NiSn (P63/mmc), on the lattice of AuSn
functional: PBEsol+DMFT
largest paramagnetic-state d-shell local moment at long times: 0.144 Bohr magnetons
highest instantaneous on-site magnetic moment of the d electrons: 1.011 Bohr magnetons
quasiparticle mass renormalization: 1.574

GeSi7 (Pm)
functional: MS-B86bl
mean atomic volume: 20.6 A^3/atom

Hf4InGeN2 (P-6m2, hexagonal)
functional: PBEsol
elastic stiffness constant C33: 255.2 GPa
elastic stiffness constant C44: 112.9 GPa
νH: 0.274
polycrystalline P-wave velocity: 4.818 km/s
polycrystalline transverse sound velocity: 2.690 km/s
Debye temperature from elastic constants: 356.4 K

SrO2 (strontium peroxide) (Cmcm, orthorhombic)
functional: LDA+SOC
mean atomic volume: 16.4 A^3/atom
experiment: SrO2 (I4/mmm): volume = 13.76 Å³/atom (diffraction)

Pb3SnSTe3 (R3m, rhombohedral)
functional: MS2
electron band mass: 0.14 m_e

Cd2HgZn3S6 (P3m1, trigonal), -2% biaxial strain in the (10-10) plane
functional: Stillinger-Weber (force field)
mean atomic volume: 21.7 A^3/atom

NiMnCr4Se8 (F-43m, cubic)
functional: mBEEF
DOS within ~0.4 eV of EF: 0.368 states/eV per atom
spin polarization around the Fermi energy: -31.95 %
maximum site-projected spin moment: 4.326 Bohr magnetons

Mg4SnGeO8 (P3m1)
functional: LDA
remark: doubtful: it includes the strain energy of another functional's geometry
E_form: -2.53 eV/atom